Simulation summary

Ge2S3Te (Ima2) by PBEsol → D(E) averaged from about 0.4 eV below to about 0.4 eV above EF 0.343 states/eV per atom
Zn2SSe (Cm) by MS2 → theoretical bandgap 2.06 eV
V2CaF10 (C2) by PBE+U → net magnetization 0.00 μB/atom
CABB double perovskite by PBEsol → harmonic average of the effective mass of holes over crystal directions 0.344 mₑ
Nb2YLaO8 (C2), uniaxial strain ε = -0.5% along [010] by r2SCAN+rVV10 → average volume per atom 12.9 A^3/atom
AlGaIn2O6 (P-6m2), under biaxial strain of +1% in the (0001) plane by PBE → perpendicular strain ε⊥ along the (0001) normal -0.903 %
NbSiC2 (P63mc) by SevenNet-l3i5 (machine-learned potential) → average volume per atom 12.4 A^3/atom
AlMn3C (Pm-3m) by LDA → average volume per atom 10.3 A^3/atom
ZrTi2CN2 (P3m1) by WC → theoretical bandgap 0.00 eV
In8Te2Se5S, sheet, in-plane uniaxial ε = +3%, ⊥ shortest lattice translation by PBE+D3(BJ) → ionization potential (IP) 5.71 eV
Ni6InBi (Pmm2) by BLYP (remark: doubtful) → D(E) averaged from about 0.2 eV below to about 0.2 eV above EF 0.799 states/eV per atom
Ni2PtFe (Pmma), under biaxial strain of -1.5% in the (100) plane by PBEsol → D(E) averaged from about 0.2 eV below to about 0.2 eV above EF 0.788 states/eV per atom, spin polarization around the Fermi energy -55.96 %, maximum spin magnetic moment on a single atom 2.948 μ_B, E_strained − E_unstrained 7.519 meV atom⁻¹, mean in-plane normal stress in the tension-positive convention -6.525 GPa
HfZrSe4 (P-4m2) by PBEsol → D_calc 7.025 g/cm3, avg. NN distance rNN 2.661 Å, lattice constant a 4.572 Å, lattice parameter c 6.622 Å, avg. NN distance at the Hf site (4 neighbors) 2.657 Å
Al2SeS (R3m) by PET-OMat-S+D3(BJ) (machine-learned potential) (remark: without LO-TO splitting) → highest phonon wavenumber at q = 0 (without LO–TO splitting) 476 cm⁻¹
SnSeTe, sheet by LDA → vacuum work function 5.50 eV
MnPS3 (manganese phosphorus trisulfide) (C2/m) by rev-vdW-DF2 → maximum spin magnetic moment on a single atom 4.156 μ_B [measured: ordered moment = 4.43 μB (for Mn, by neutron diffraction)]